Calculated properties

formula; space group; system; lab value; functional; remark; result
CrB-type CaSi; Cmcm; under biaxial strain of +0.8% in the (001) plane; -; DFT-PBEsol; -; "average DOS within approximately ±0.2 eV of the Fermi level 0.469 states/eV per atom; Fermi velocity averaged over the Fermi surface 3.736 10⁵ m/s; direction-averaged ω_p 3.018 eV; (ρλ)_avg over directions 24.46 10⁻¹⁶ Ω m²; strain energy 1.076 meV/atom; average in-plane stress (σ_xx + σ_yy)/2 (tensile > 0) 0.928 GPa"
trigonal BeCdSSe; P3m1; under biaxial strain of -1.5% in the (0001) plane; -; MACE-MPA-0 (machine-learned potential); -; "strain energy 2.470 meV/atom; average in-plane stress (σ_xx + σ_yy)/2 (tensile > 0) -1.227 GPa"
galena (PbS); Fm-3m; under biaxial strain of +3.6% in the (001) plane, other dimensions fixed; unstrained PbS (rocksalt, Fm-3m): smallest direct gap = 0.41 eV (300 K); GW (G0W0 from PBE); -; theoretical minimum direct band gap 0.955 eV
tetragonal BaCdO2; P4/mmm; -; -; DFT-PBEsol; doubtful: the cell and its end members may not have kept one structure; energy of mixing ΔE_mix (reference states: CdO and BaO, both in space group Fm-3m) 174.7 meV/atom
alpha-Al; -; under biaxial strain of +0.5% in the (110) plane; unstrained Al (Fm-3m): plasma energy = 15.1 eV (Drude plasma energy), product of resistivity and mean free path = 7.6 10⁻¹⁶ Ω m² (single crystal, by Fuchs' model, residual resistivity against thickness); DFT-PBEsol; -; "average DOS within approximately ±0.2 eV of the Fermi level 0.406 states/eV per atom; Fermi velocity averaged over the Fermi surface 14.34 10⁵ m/s; direction-averaged ω_p 12.38 eV; (ρλ)_avg over directions 5.088 10⁻¹⁶ Ω m²"
tetragonal BaO2; -; at a pressure of 5 GPa; -; DFT-r2SCAN; -; CBM effective mass 0.52 m_e
Nowotny–Juza LiZnAs; -; -; -; r²SCAN+rVV10; -; formation energy from the elements -0.6 eV atom⁻¹
RuAl6; R-3; -; -; DFT-PBEsol; -; resistivity ρ at 300 K 20 μΩ cm
hcp Cd; -; at a pressure of 2 GPa; -; DFT-PBEsol; -; softest optical mode frequency at q = 0 (negative if unstable) 41.11 cm⁻¹
bcc Ta; -; -; -; DFT-PBE; -; average DOS within approximately ±0.4 eV of the Fermi level 1.273 states/eV per atom
antifluorite Li2S; Fm-3m; at 1.5 GPa; Li2S (Fm-3m) at ambient pressure: volume = 15.62 Å³/atom (diffraction); PET-OMAD-S (machine-learned potential); -; cell volume per atom 15 Å³ per atom
delta-TiN; -; -; volume = 9.51 Å³/atom (diffraction); DFT-r2SCAN; -; cell volume per atom 9 Å³ per atom
cubic BaF2; Fm-3m; at a pressure of 8 GPa; BaF2 (Fm-3m) at ambient pressure: band gap = 10.6 eV (probably a direct gap, at 298 K, by two-photon absorption); GW (G0W0 from PBEsol); -; theoretical band-gap energy 10.1 eV
monoclinic La4O4SeS; C2/m; -; -; PET-OMAD-S (machine-learned potential); -; "G_H 38.66 GPa; polycrystalline Young's modulus (Hill) 102.5 GPa; highest Γ-point phonon frequency of the simulation cell 416.1 cm⁻¹; energy of mixing ΔE_mix (reference states: La2O2S and La2O2Se, both in space group P-3m1) 1.921 meV/atom; Poisson's ratio (Hill) 0.325; isotropic aggregate V_P 4.954 km s⁻¹"
TiNbSi; P3m1; -; -; DFT-r2SCAN; without LO-TO splitting; top zone-centre optical mode 409 cm⁻¹
delafossite ScCuO2; R-3m; -; -; PET-OMAD-S (machine-learned potential); -; "elastic constant C44 7.02 GPa; Poisson's ratio (Hill) 0.396; isotropic aggregate V_P 6.317 km s⁻¹; polycrystalline transverse sound velocity 2.623 km s⁻¹; elastic-constant Debye temperature T_D 380.1 K"
trigonal SrMg2As2; P-3m1; -; -; r²SCAN0; -; theoretical band-gap energy 2.9 eV
orthorhombic K2AuP; Cmcm; constrained to the K2AgP lattice; -; PBEsol0; -; theoretical minimum direct band gap 2.003 eV
Sr3CaO4; Pm-3m; -; -; PET-OMAD-S (machine-learned potential); -; "G_H 61.25 GPa; polycrystalline Young's modulus (Hill) 150.9 GPa; highest Γ-point phonon frequency of the simulation cell 333.1 cm⁻¹; energy of mixing ΔE_mix (reference states: SrO and CaO, both in space group Fm-3m) 33.52 meV/atom; Poisson's ratio (Hill) 0.232; isotropic aggregate V_P 6.085 km s⁻¹"
tetragonal PbTiO3; P4mm; at 10 GPa; "PbTiO3 (P4mm) at ambient pressure: C33 = 105 GPa (single crystal, Brillouin scattering), C44 = 65 GPa (single crystal, Brillouin scattering); PbTiO3 (tetragonal perovskite, P4mm) at ambient pressure: Poisson's ratio = 0.2; PbTiO3 (P4mm) at ambient pressure: Debye temperature = 337 K (polycrystal, calorimetric, specific heat)"; DFT-PBEsol; -; "elastic constant C33 235.5 GPa; elastic constant C44 72.27 GPa; Poisson's ratio (Hill) 0.309; isotropic aggregate V_P 5.957 km s⁻¹; polycrystalline transverse sound velocity 3.134 km s⁻¹; elastic-constant Debye temperature T_D 461.2 K"
AgCu2Sn; P-6m2; -; -; DFT-r2SCAN; -; softest optical mode frequency at q = 0 (negative if unstable) 80.59 cm⁻¹
zinc-blende InP; F-43m; -; volume = 25.03 Å³/atom (diffraction); SCAN; -; cell volume per atom 26 Å³ per atom
rock-salt NaI; -; at a pressure of 2 GPa; -; DFT-r2SCAN; -; hole effective mass m_h* harmonically averaged over directions 0.748 m_e
CoNiAl2; P4/mmm; -; -; MEAM (force field); -; cell volume per atom 12 Å³ per atom